First-principles data

Q: What does PET-OMat-S (machine-learned potential) give for 8H-ZnS (space group P63mc)?
A: The atomic volume is 20.2 Å^3/atom.
Measurements on it find a volume of 19.71 Å³/atom (8-layer polytype, diffraction).

Task: estimate the DFT-PBE result for rhombohedral Co6Ga3Tm2 (space group R-3c).
Answer: length of lattice vector a 7.542 angstrom and c 20.06 angstrom

Task: estimate the DFT (LDA) result for trigonal GaSi2 (space group P-3m1) (using the GaAl2 cell parameters).
Answer: density of electronic states g(E) within roughly 0.2 eV on either side of the Fermi level 0.425 states/eV per atom

Task: estimate the DFT-PBE result for tetragonal AlNi2O4 (space group I4_1/amd) (remark: not the ground state).
Answer: atomic volume 9.7 Å^3/atom

Q: What does DFT-PBEsol give for trigonal Cd4SeTe7Zn4 (space group P3m1)?
A: The atomic volume is 30.2 Å^3/atom.

Q: What does PBE+D3(BJ) give for trigonal ReS3SeW (space group P3m1)?
A: The magnetic moment per atom is 0.08 μB/atom.

Task: estimate the PET-OMat-S (machine-learned potential) result for hexagonal N2NbTa (space group P-6m2).
Answer: G_Hill 178.4 GPa, aggregate Young's modulus Y (VRH) 455.1 GPa, second-order elastic constant C11 565.6 GPa, second-order elastic constant C12 237.1 GPa, second-order elastic constant C13 207.3 GPa and second-order elastic constant C33 607.7 GPa

Task: estimate the DFT-PBEsol result for monoclinic MgO6Si2Zn (space group C2/c) (+1.5% shear deformation between [100] and [010]).
Answer: strain energy per atom 0.474 meV per atom and shear stress σs 0.919 GPa